Computed values

## orthorhombic GeS
PBE+D3 results
remark: D3 may have made this false
a: 10.657 angstrom
b lattice parameter: 3.680 angstrom
c: 4.357 angstrom
experimental value: a = 10.481, b = 3.646, c = 4.299 Å (diffraction, on the paper's own axes)

## cementite (Fe3C) [Pnma]
vdW-DF3-opt2 results
a: 4.978 angstrom
b lattice parameter: 6.693 angstrom
c: 4.428 angstrom
experimental value: a = 5.085, b = 6.737, c = 4.514 Å (40 K, diffraction, on the paper's own axes)

## Li2Pt3B [P4_332]
r2SCAN results
a: 6.789 angstrom
experimental value: a = 6.755 Å (filled β-Mn type)

## rock-salt RbI [Fm-3m]
optB86b-vdW results
a: 7.305 angstrom
experimental value: a = 7.33 Å (rock salt, 298 K)

## scacchite (MnCl2) [R-3m]
PBEsol results
a: 3.613 angstrom
c: 18.751 angstrom
experimental value: a = 3.69, c = 17.52 Å (scacchite, X-ray powder diffraction)

## A15 Nb3Sn [Pm-3n]
revPBE results
a: 5.341 angstrom
experimental value: a = 5.291 Å (Cr3Si type)

## hexagonal MnPtGa
HSE06 results
a: 4.363 angstrom
c: 5.640 angstrom
experimental value: a = 4.328, c = 5.576 Å (diffraction)

## TlGaTe2 [I4/mcm]
PBEsol results
a: 8.350 angstrom
c: 6.766 angstrom
experimental value: a = 8.43, c = 6.858 Å (TlSe type, 298 K, X-ray powder diffraction)

## orthorhombic Cr7C3
r2SCAN results
a: 4.500 angstrom
b lattice parameter: 6.944 angstrom
c: 11.962 angstrom
experimental value: a = 4.526, b = 7.01, c = 12.142 Å (diffraction, on the paper's own axes)

## K2Hg(CN)4 [Fd-3m]
PBE0 results
a: 12.926 angstrom
experimental value: a = 12.786 Å (cubic)

## pyrophanite (MnTiO3)
RPBE results
a: 5.188 angstrom
c: 14.521 angstrom
experimental value: a = 5.139, c = 14.286 Å (powder)

## KBH4 [P42/nmc]
PBE0 results
a: 4.725 angstrom
c: 6.613 angstrom
experimental value: a = 4.684, c = 6.571 Å (diffraction)

## β-FeB [Pnma]
PBE0 results
a: 5.640 angstrom
b lattice parameter: 2.963 angstrom
c: 4.226 angstrom
experimental value: a = 5.493 Å (polycrystal, XRD, on the paper's own axes)

## CsCuZrS3 [Cmcm]
BEEF-vdW results
a: 3.824 angstrom
b lattice parameter: 15.702 angstrom
c: 9.915 angstrom
experimental value: a = 3.781 Å (single crystal, 293 K, single-crystal X-ray diffraction, on the paper's own axes)

## spinel CdCr2S4 [Fd-3m]
PBE results
a: 10.314 angstrom
experimental value: a = 10.21 Å (spinel)

## CdCl2-type CoCl2
PBE0 results
a: 3.581 angstrom
c: 19.801 angstrom
experimental value: a = 3.544 Å (CdCl2 type)

## CsCl-type RhAl
HSE06 results
a: 2.969 angstrom
experimental value: a = 2.981 Å (B2)

## wurtzite MgTe
SCAN results
a: 4.575 angstrom
c: 7.424 angstrom
experimental value: a = 4.54, c = 7.395 Å

## perovskite KMgF3 [Pm-3m]
vdW-DF3-opt2 results
a: 3.997 angstrom
experimental value: a = 3.973 Å (perovskite)

## L12 FePd3 [Pm-3m]
vdW-DF3-opt2 results
a: 3.856 angstrom
experimental value: a = 3.851 Å (cP4, L1_2 type)

## NaCl-type BaS
BLYP results
a: 6.536 angstrom
experimental value: a = 6.37 Å (face-centered cubic)

## β-SrCN2 [R-3m]
r2SCAN results
a: 3.979 angstrom
c: 15.087 angstrom
experimental value: a = 3.973, c = 15.028 Å (293 K, diffraction)

## Cs2MgSn3Se8 [P2_12_12_1]
AM05 results
a: 7.993 angstrom
b lattice parameter: 13.777 angstrom
c: 18.587 angstrom
experimental value: a = 7.905, b = 12.766, c = 18.474 Å (293 K, diffraction, on the paper's own axes)

## Pd2Al [Pnma]
HSEsol results
a: 5.387 angstrom
b lattice parameter: 4.022 angstrom
c: 7.739 angstrom

## LiCu3TiS4 [P-43m]
HSE06 results
a: 5.519 angstrom
experimental value: a = 5.506 Å (single crystal, 293 K, single-crystal X-ray diffraction)

## α-MnMoO4
r2SCAN results
a: 10.478 angstrom
b lattice parameter: 9.479 angstrom
c: 7.143 angstrom
interaxial angle β: 106.72 degrees
experimental value: a = 10.469, b = 9.516, c = 7.143 Å (single crystal, single-crystal X-ray diffraction, on the paper's own axes)

## monoclinic TlGaSe2
OFR2 results
a: 10.742 angstrom
b lattice parameter: 10.732 angstrom
c: 15.578 angstrom
interaxial angle β: 100.48 degrees
experimental value: a = 10.772, b = 10.771, c = 15.636 Å (monoclinic layered, literature crystal structure, on the paper's own axes)

## W5Si3-type Cr5Si3
r²SCAN-L results
a: 9.074 angstrom
c: 4.588 angstrom
experimental value: a = 9.16, c = 4.64 Å (tetragonal)

## Fe2Ge3 [P-4c2]
r2SCAN results
a: 5.570 angstrom
experimental value: a = 5.585, c = 8.94 Å

## hcp Co [P63/mmc]
HSE06+D3 results
a: 2.451 angstrom
c: 4.359 angstrom
experimental value: a = 2.507 Å (hcp, bulk)

## LiZnN [F-43m]
r²SCAN+D3 results
a: 4.831 angstrom
experimental value: a = 4.9 Å

## AlB2-type HfB2 [P6/mmm]
HSE06 results
a: 3.135 angstrom
c: 3.478 angstrom
experimental value: a = 3.14, c = 3.48 Å (powder)